Computed values

According to PET-OMat-S+D3(BJ) (machine-learned potential), ScAgCl₄ (P2/m) has a mean atomic volume of 25 Å3/atom.

According to PET-OMat-S (machine-learned potential), Ti2NbNiSi8 (Pmm2) has a mean atomic volume of 14 Å3/atom.

At the PBE level, B11 TiCu shows a mean atomic volume of 14 Å3/atom. In experiments on it, the volume is 14.22 Å³/atom (diffraction).

According to SevenNet-l3i5 (machine-learned potential), CuBiF₄ (Cmmm) (remark: doubtful: it relaxed to a cell whose proportions differ from the given one's by over 8%) has a mean atomic volume of 16 Å3/atom.

At the rigid-ion Morse (force field) level, Sn2GeSiO8 (I-4) (+1.5% biaxial strain in the (100) plane) shows a mean atomic volume of 11 Å3/atom.

At the SevenNet-l3i5 (machine-learned potential) level, Hf₂Ag (Cmmm) shows a mean atomic volume of 20 Å3/atom.

According to r2SCAN, cesium silver bismuth chloride double perovskite (biaxial ε∥ = -1.2%, (111) plane) has a mean atomic volume of 31 Å3/atom. Measurements on unstrained Cs2AgBiCl6 (Fm-3m) find a volume of 31.43 Å³/atom (293 K, diffraction).

At the optB88-vdW level, AuBiNF (P3m1) shows a mean atomic volume of 19 Å3/atom.

At the PBEsol level, FeCS₃ (R3̄c) shows a mean atomic volume of 13 Å3/atom.

At the GFN1-xTB (tight binding) level, Ge₅Si (P3m1) shows a mean atomic volume of 24 Å3/atom.

At the r2SCAN level, Zr₄Co₇Ge₆ (Im3̄m) shows a mean atomic volume of 14 Å3/atom.

At the MACE-MPA-0 (machine-learned potential) level, cubic perovskite BTO (biaxial ε∥ = +3%, (001) plane) shows a mean atomic volume of 14 Å3/atom. Experiment gives unstrained BaTiO3 (Pm-3m) a volume of 12.86 Å³/atom (diffraction).

According to PBE, Hf₃VCN₃ (Amm2) (ferromagnetic configuration) has a mean atomic volume of 11 Å3/atom.

According to PET-OMat-S (machine-learned potential), NbAs (I41md) (+3% biaxial strain in the (100) plane) has a mean atomic volume of 18 Å3/atom. In experiments on unstrained NbAs (I41md), the volume is 17.39 Å³/atom (diffraction).

At the PET-MAD-S 1.6 (machine-learned potential) level, rhombohedral antimony (R3̄m) shows a mean atomic volume of 32 Å3/atom. When it is measured, the volume is 30.21 Å³/atom (299 K, diffraction).

At the PBEsol level, GaSbSeTe₂ (Imm2) shows a mean atomic volume of 27 Å3/atom.

At the PBEsol level, Cs₂ZrCl₃I₃ (R3m) shows a mean atomic volume of 39 Å3/atom.

At the GFN1-xTB (tight binding) level, InGa₂P₃ (Cmc2₁) (+1% [100] uniaxial strain) shows a mean atomic volume of 24 Å3/atom.

At the r²SCAN+D3(BJ) level, zincblende cuprous bromide shows a mean atomic volume of 22 Å3/atom. Experiment gives it a volume of 23.09 Å³/atom (diffraction).

At the PBE level, Rb2PbO3 (Cmcm) shows a mean atomic volume of 22 Å3/atom. In experiments on Rb2PbO3 (Cmc21), the volume is 20.34 Å³/atom (diffraction).

According to r2SCAN, Ir₄Pd₄GeSi₇ (Pm) has a mean atomic volume of 15 Å3/atom.

According to PET-OMat-S (machine-learned potential), B2 MgLu (Pm-3m) has a mean atomic volume of 26 Å3/atom. As measured, it has a volume of 25.33 Å³/atom (diffraction).

At the r2SCAN level, TaNbC2 (P4/mmm) (at 5 GPa) shows a mean atomic volume of 11 Å3/atom.

At the LDA level, AlB₂N₃ (C2/m) (at p = 1 GPa) shows a mean atomic volume of 9 Å3/atom.

At the PBE level, LaPd₂Ge₂ (I4/mmm) shows a mean atomic volume of 20 Å3/atom.

According to rigid-ion Morse (force field), Ca₂TiSiO₆ (P4/mmm) (+1% [110] uniaxial strain) has a mean atomic volume of 11 Å3/atom. In experiments on unstrained Ca2TiSiO6 (Fm-3m), the volume is 10.17 Å³/atom (diffraction).

At the r2SCAN level, ordered Sn₀.₂₅Si₀.₂₅Ge₀.₅ (Pm) (biaxial ε∥ = -0.75%, (100) plane) shows a mean atomic volume of 25 Å3/atom.

According to r2SCAN, In₃NPAs (P3m1) has a mean atomic volume of 23 Å3/atom.

At the GFN1-xTB (tight binding) level, titania-II (+1% [001] uniaxial strain) shows a mean atomic volume of 9 Å3/atom. Measurements on unstrained TiO2 (P42/mnm) find a volume of 10.41 Å³/atom (diffraction).

According to revPBE, HgZn₂SeTe₂ (P3m1) has a mean atomic volume of 31 Å3/atom.

According to r²SCAN+rVV10, NbW₃ (Ama2) has a mean atomic volume of 17 Å3/atom.

According to LDA, RbNaPb2Br6 (P4/mmm) has a mean atomic volume of 38 Å3/atom.